Computed values

We ran r2SCAN+rVV10 on monoclinic Pb2InTe2Br [P2_1/m, no. 11] and found that its calculated band gap is 0.95 eV.

When tetragonal CdP2 is calculated with DFT-HSE06, the calculated band gap is 2.13 eV. As measured, it has a band gap of 2.06 eV (single crystal, 300 K).